First-principles data

compound, space group, functional, remark, highest phonon wavenumber at q = 0 (without LO–TO splitting) [cm-1], lab value
AlCrW2O8, #13, r2SCAN+U, without LO-TO splitting, 841, -
CuP2, P21/c, r2SCAN meta-GGA, without LO-TO splitting, 491, "CuP2 (monoclinic, P21/c): highest zone-centre phonon = 496 cm⁻¹ (film, 300 K, Raman)"
RbScO2, #166, r2SCAN meta-GGA, without LO-TO splitting, 526, -
Ag2Hf(PO4)2, #147, r2SCAN meta-GGA, without LO-TO splitting, 1208, -
Ga2Cr4O9, #165, r2SCAN+U, without LO-TO splitting, 713, -
La2O2(O2), C2/m, r2SCAN meta-GGA, without LO-TO splitting, 906, -
Cu2CdSiTe2S2, #5, r2SCAN meta-GGA, without LO-TO splitting, 464, -
AgFeCr4Se8, #216, r2SCAN meta-GGA, without LO-TO splitting, 283, -